[DFT-PBEsol] ordered Sn₀.₂₅Si₀.₂₅Ge₀.₅ [#160], at 0.5 GPa: average volume per atom = 24.5 Å³/atom
[rVV10] GeBi₂Te₄ [#166], -1.5% uniaxial strain along [1-100]: average volume per atom = 33.7 Å³/atom; vs measured: unstrained GeBi2Te4 (R-3m): volume 29.61 Å³/atom (diffraction)
[rVV10] BiSbS₂F₂ [#31]: average volume per atom = 19.4 Å³/atom
[DFT-HSE06] MgGa2Zn2 [I4/mmm]: average volume per atom = 18.1 Å³/atom
[DFT-r2SCAN] Cu₂HgSnTe₄ [#121], +2.25% biaxial strain in the (001) plane: average volume per atom = 30.8 Å³/atom
[MS-PBEl] CsRbHCl [#160], +0.8% biaxial strain in the (0001) plane: average volume per atom = 38.5 Å³/atom
[DFT-PBEsol] In₄NPAs₂ [#160], +2% uniaxial strain along [1-100]: average volume per atom = 24.3 Å³/atom
[SevenNet-l3i5 (machine-learned potential)] MAX-phase Ta₂GaC, +1.2% biaxial strain in the (0001) plane: average volume per atom = 14.6 Å³/atom
[MS-PBEl] TaNb3Au2 [Amm2]: average volume per atom = 17.3 Å³/atom
[DFT-HSE06] Ti4GaC2Se [P-6m2]: average volume per atom = 13.4 Å³/atom
[MEAM (force field)] cubic aluminum nitride [#216], +1.5% uniaxial strain along [001]: average volume per atom = 10.4 Å³/atom; vs measured: unstrained AlN (P63mc): volume 10.43 Å³/atom (diffraction)
[HSE12] PdRu₇Si₄ [#121]: average volume per atom = 14.3 Å³/atom